In experiments on SbSeI (Pnma), the band gap is 1.7 eV (single crystal, indirect). When antimony selenoiodide (Pnma, no. 62) (at the r2SCAN+rVV10 geometry) is calculated with G0W0 from PBE, the theoretical band gap is 2.04 eV.
In experiments on CdGa2S4 (I-4), the band gap is 3.44 eV (defect chalcopyrite, 298 K). We ran HISS on defect chalcopyrite cadmium thiogallate (r2SCAN-optimized structure) and found that its theoretical band gap is 3.82 eV.
When strontium azide (Fddd, no. 70) is calculated with r²SCANh, the theoretical band gap is 4.88 eV.
Experiment gives ThO2 (Fm-3m) a band gap of 6.0 eV (fluorite). When fluorite thorium dioxide (r2SCAN-optimized structure) is calculated with TASK, the theoretical band gap is 5.76 eV.
We ran r²SCANh on CsCu2I3 (Cmcm) (on the r2SCAN+rVV10 structure) and found that its theoretical band gap is 3.15 eV.
When Sr5Nb4O15 (P-3c1) is measured, the optical gap is 4.04 eV (at an unstated temperature, from the onset of diffuse reflectance, on a powder). We ran DFT-PBE on Sr5Nb4O15 (P-3c1) and found that its theoretical band gap is 2.96 eV.
When mercurous sulfate (P2/c, no. 13) is calculated with HSEsol, the theoretical band gap is 3.24 eV.
When CsSmCdSe3 (Cmcm) is measured, the band gap is 2.47 eV (single crystal, (010) face). When CsSmCdSe3 (Cmcm, no. 63) (at the r2SCAN+rVV10 geometry) is calculated with PBE0 (remark: 4f levels left out), the theoretical band gap is 3.70 eV.